When Cd<sub>2</sub>MgWO<sub>6</sub> [P2<sub>1</sub>/c] is calculated with r²SCAN, the mean electron mass is 0.85 m_e.
When In<sub>2</sub>Ga<sub>3</sub>P<sub>4</sub>Sb [Cm] (uniaxial [010] strain of +2.4%) is calculated with r²SCAN, the hole mass (harmonic mean over directions) is 0.181 m_e, the energy relative to the unstrained cell is 4.331 meV/atom and the uniaxial stress, positive in tension is 2.460 GPa.
Experimentally, LiCN (Pnma) at ambient pressure has a volume of 17.69 Å³/atom (diffraction). We ran SOGGA on LiCN [Cc] (pressure: 0.5 GPa) and found that its volume is 13.7 Å³/atom.
When C<sub>22</sub>H<sub>14</sub>N<sub>2</sub> [P2<sub>1</sub>/c] (pressure: 4.5 GPa) is calculated with HSE06+D3(BJ), the calculated smallest direct gap is 2.612 eV.
We ran HSE06 on Al<sub>7</sub>P<sub>6</sub>Sb [Cm] (uniaxial [010] strain of +1.5%) and found that its calculated smallest direct gap is 1.321 eV.
When CdMnTe<sub>2</sub> [Cm] ((001) biaxial strain, ε = -2%) is calculated with SevenNet-0 (machine-learned potential), the energy relative to the unstrained cell is 3.822 meV/atom and the mean in-plane stress, positive in tension is -0.840 GPa.
We ran LDA on Zr<sub>2</sub>VCu<sub>3</sub> [P4/mmm] and found that its density of states within about 0.2 eV of the Fermi level is 1.127 states/eV per atom.
When Ir<sub>2</sub>Rh<sub>3</sub>Pt<sub>2</sub> [C2/m] is calculated with r²SCAN, the energy of formation is 0.00 eV/atom.
We ran GGA-PBEsol on ScCuZnAl [F-43m] and found that its density of states within about 0.2 eV of the Fermi level is 0.286 states/eV per atom, its mean Fermi velocity is 8.103 10⁵ m/s, its shear modulus (Hill average) is 52.35 GPa, its Young's modulus (Hill average) is 135.1 GPa, its elastic constant C11 is 146.7 GPa and its elastic constant C12 is 87.32 GPa.
We ran r²SCAN on ScMnGe [P4/nmm] and found that its density is 5.349 g/cm³, its mean distance to the nearest neighbour is 2.713 Å, its lattice constant a is 3.912 Å, its lattice constant c is 7.001 Å and its shortest distance from Mn to another atom is 2.660 Å.
We ran SevenNet-0 (machine-learned potential) on Na4CuI5 [R-3m] (remark: without LO-TO splitting) and found that its top optical phonon is 165 cm-1.
When Ga7PAs6 [R3m] (on the lattice of Al7PAs6) is calculated with r²SCAN+rVV10, the calculated smallest direct gap is 1.007 eV.
When Pd<sub>2</sub>CoSn<sub>4</sub> [C2/m] ((001) biaxial strain, ε = -1.5%) is calculated with GGA-PBEsol, the volume is 19.1 Å³/atom.
We ran GGA-PBEsol on Ca<sub>2</sub>ZrSnS<sub>6</sub> [P2<sub>1</sub>/c] and found that its volume is 21.6 Å³/atom.
We ran HSE06 on chalcopyrite MgGeAs<sub>2</sub> and found that its calculated band gap is 1.53 eV.
We ran LDA on ZrSnS2Se2 [P3m1] (+1.2% biaxial strain in the (0001) plane) and found that its hole mass (harmonic mean over directions) is 0.617 m_e.
In experiments on Sb2O3 (orthorhombic, Pccn) at ambient pressure, the optical gap is 3.3 eV. We ran SOGGA11-X on Sb<sub>2</sub>O<sub>3</sub> [P6<sub>3</sub>mc] (pressure: 8 GPa) and found that its calculated smallest direct gap is 3.060 eV.
When C<sub>4</sub>H<sub>7</sub>BrINS<sub>2</sub> [Cc] (under uniaxial strain of -4.5% in the [100] direction, other dimensions fixed) is calculated with HSE06+D3, the calculated band gap is 3.64 eV.
We ran GGA-PBEsol on CsY<sub>2</sub>Br<sub>7</sub> [Cmmm] and found that its energy of formation is -2.04 eV/atom.
We ran PBEsol+D3(BJ) on KAlSe<sub>2</sub> [I4/mcm] ((001) biaxial strain, ε = -1.2%) and found that its mean electron mass is 0.36 m_e.
When BaPdAgBiSb [Pma2] (pressure: 4.5 GPa) is calculated with GGA-PBEsol, the volume is 24.3 Å³/atom.
Experimentally, unstrained AgGaO2 (Pna21) has a volume of 13.59 Å³/atom (293 K, diffraction). When 3R-AgGaO<sub>2</sub> (uniaxial [0001] strain of +0.8%) is calculated with r²SCAN, the volume is 12.1 Å³/atom.
We ran SevenNet-0+D3(BJ) (machine-learned potential) on La<sub>3</sub>AgO<sub>6</sub> [P2/m] and found that its volume is 15.4 Å³/atom.
When HfTi<sub>5</sub>Sn<sub>2</sub>O [Cm] is calculated with LAK, the density of states within about 0.2 eV of the Fermi level is 0.772 states/eV per atom.